Computed values

formula  space group  method  remark  result  observed
BI3  P63/m  HSE06  -  calculated minimum direct band gap 3.84 eV  -
BaZn2In2N4  C2/m  HSE06  -  calculated minimum direct band gap 1.24 eV  -
cubic potassium hexabromopalladate  -  HSE06  -  calculated minimum direct band gap 1.22 eV  -
Fe<sub>9</sub>O<sub>16</sub>Si<sub>3</sub>  R3m, No. 160  r²SCAN+U  -  calculated minimum direct band gap 1.00 eV  -
Co<sub>3</sub>FeK<sub>4</sub>O<sub>8</sub>  P4mm, No. 99  r²SCAN+U  -  calculated minimum direct band gap 1.90 eV  -
AlB<sub>14</sub>Li  Imma, No. 74  r2SCAN  -  calculated minimum direct band gap 2.02 eV  -
FeO<sub>3</sub>Pr perovskite  -  HSE06  4f levels left out  calculated minimum direct band gap 3.64 eV  smallest direct gap = 2.08 eV (powder, diffuse reflectance)
Fe<sub>5</sub>O<sub>8</sub>Si  R3m, No. 160  r²SCAN+U  -  calculated minimum direct band gap 0.93 eV  -
K2O2  Cmce  HSE06  -  calculated minimum direct band gap 4.08 eV; D<sub>calc</sub> 2.39 g/cm^3; decomposition energy (negative if stable) -120 meV/atom  density = 2.4 g/cm³
Cl<sub>6</sub>Cs<sub>2</sub>KSm  Fm-3m, No. 225  HSE06  4f levels left out  calculated minimum direct band gap 6.53 eV  -
Br<sub>4</sub>Li<sub>2</sub>Mg  I-42m, No. 121  r2SCAN  -  calculated minimum direct band gap 5.29 eV  -
AgCl<sub>6</sub>CsSi  P2<sub>1</sub>, No. 4  HSE06  -  calculated minimum direct band gap 4.16 eV  -
AuP  I4<sub>1</sub>/acd, No. 142  HSE06  -  calculated minimum direct band gap 0.37 eV  -
cadmium orthovanadate  P-1, No. 2  HSE06  -  calculated minimum direct band gap 4.14 eV  -
Rb3Na2Lu5O10  P-1  HSE06  -  calculated minimum direct band gap 4.83 eV  -
Fe<sub>2</sub>NbO<sub>6</sub>V  R3, No. 146  r2SCAN  -  calculated minimum direct band gap 0.14 eV  -
CaLa<sub>2</sub>O<sub>6</sub>Ti  P2<sub>1</sub>/c, No. 14  r²SCANh  -  calculated minimum direct band gap 4.74 eV; D<sub>calc</sub> 5.68 g/cm^3; decomposition energy (negative if stable) 5 meV/atom  -
Cs<sub>2</sub>Mg<sub>3</sub>S<sub>4</sub>  C222, No. 21  HSE06  -  calculated minimum direct band gap 4.32 eV; D<sub>calc</sub> 3.04 g/cm^3; decomposition energy (negative if stable) 44 meV/atom  -
AcAsMnO  P4/nmm, No. 129  r2SCAN  -  calculated minimum direct band gap 1.36 eV  -
HNaO<sub>4</sub>U  R3m, No. 160  HSE06  -  calculated minimum direct band gap 4.07 eV  -
PaPtGe  Pnma  r2SCAN  -  calculated minimum direct band gap 0.18 eV  -
HgCl  I4/mmm  HSE06  -  calculated minimum direct band gap 3.99 eV  -
BaCrHO<sub>2</sub>  Amm2, No. 38  r2SCAN  -  calculated minimum direct band gap 2.00 eV  -
F<sub>3</sub>LiMg  R3c, No. 161  HSE06  -  calculated minimum direct band gap 10.02 eV; D<sub>calc</sub> 2.93 g/cm^3; decomposition energy (negative if stable) 10 meV/atom  -